* CdMn3Se4 [P-3m1, trigonal], at 1.5 GPa: PBE magnetic moment 0.62 μB per atom
* NaCl-type HfC, -2% uniaxial strain along [001]: PBE density 12.69 g/cm³, mean distance to the nearest neighbour 2.282 Å, shortest distance from C to its first shell of neighbours 2.282 Å, longest distance from C to its first shell of neighbours 2.337 Å, mean transverse strain 0.357 %; vs expt.: unstrained HfC (Fm-3m): density 12.7 g/cm³ (ceramic, 298 K)
* Ge3C [P-4m2, tetragonal]: PET-MAD-S 1.6 (machine-learned potential) (remark: without LO-TO splitting) highest zone-center phonon 564 cm⁻¹
* MnCoNi2 [Pmmm, orthorhombic], -2.4% biaxial strain in the (001) plane, other dimensions held: r2SCAN (remark: not the ground state) density of states within about 0.2 eV of the Fermi level 0.503 states/eV per atom, mean Fermi velocity 4.545 10⁵ m/s, spin polarisation near the Fermi level -47.19 %, largest spin moment on one atom 3.476 μB
* HfTaZrN3 [P3m1]: PET-OMat-S (machine-learned potential) (remark: without LO-TO splitting) highest zone-center phonon 532 cm⁻¹
* Ag6InSn [P4/mmm, tetragonal]: PBE (remark: doubtful: it includes the strain energy of another functional's geometry) formation energy 0.06 eV per atom
* AuGaSe2 [R3m, rhombohedral]: MACE-MPA-0 (machine-learned potential) (remark: without LO-TO splitting) highest zone-center phonon 218 cm⁻¹
* Cr3Si-type Mo3Pt, +2% biaxial strain in the (111) plane: PBE volume 15.9 Å³ per atom; vs expt.: unstrained Mo3Pt (Pm-3n): volume 15.50 Å³/atom (diffraction)
* Y6Co2Ga [Immm, orthorhombic]: PBE lattice constant a 9.294 Å, lattice constant b 9.596 Å, lattice constant c 9.849 Å
* InGa4AlP6 [P3m1, trigonal]: PET-MAD-S 1.6 (machine-learned potential) lowest optical phonon at the zone centre (negative if imaginary) 42.90 cm⁻¹
* ZrTa2TiSi4 [Pmm2], -1.5% uniaxial strain along [010]: MACE-MPA-0 (machine-learned potential) energy relative to the unstrained cell 1.331 meV/atom, uniaxial stress, positive in tension -1.662 GPa
* TaNb2V3N6 [Pm, monoclinic], -2% uniaxial strain along [010]: PBEsol density of states within about 0.4 eV of the Fermi level 0.170 states/eV per atom, energy relative to the unstrained cell 6.650 meV/atom, uniaxial stress, positive in tension -11.27 GPa
* CaHfPt10 [P6/mmm, hexagonal]: PBEsol volume 17.4 Å³ per atom
* CdZnSe2 [P3m1, trigonal]: PBEsol (remark: doubtful) static dielectric constant 11.4
* ZrSiC2 [R3m, rhombohedral], +3.6% biaxial strain in the (0001) plane: PBEsol lowest optical phonon at the zone centre (negative if imaginary) 145.0 cm⁻¹
* In2Ga3As5 [C2, monoclinic]: r²SCAN+SOC volume 24.9 Å³ per atom
* HfTe2, sheet: PBE mean distance to the nearest neighbour 2.901 Å, height between the outermost atoms 3.530 Å, lattice constant a 3.988 Å, mean distance from the Te site to its 3 nearest neighbours 2.901 Å
* MgCd3Zn2S6 [P3m1], +2% biaxial strain in the (0001) plane: PBE volume 24.2 Å³ per atom
* FeAlNAs [P3m1]: PW91 (remark: not the ground state) density of states within about 0.2 eV of the Fermi level 0.812 states/eV per atom, mean Fermi velocity 2.955 10⁵ m/s, spin polarisation near the Fermi level -46.99 %, largest spin moment on one atom 3.013 μB
* AlInGa2O6 [R3]: PBEsol bulk modulus 202 GPa
* TaW4 [R-3m, rhombohedral]: PET-OMat-S (machine-learned potential) volume 16.5 Å³ per atom
* LaPb2NbO6 [Amm2, orthorhombic], +1.5% biaxial strain in the (001) plane, other dimensions held: PBE mean distance to the nearest neighbour 2.094 Å, shortest distance from O to its first shell of neighbours 1.819 Å, longest distance from O to its first shell of neighbours 2.786 Å
* wurtzite AlN, +3.6% uniaxial strain along [11-20], other dimensions held: HSE06@PBE theoretical smallest direct gap 4.950 eV; vs expt.: unstrained AlN (wurtzite, P63mc): band gap 6.2 eV (298 K)
* ScTaCl8 [P2, monoclinic]: SevenNet-l3i5+D3(BJ) (machine-learned potential) bulk modulus 12 GPa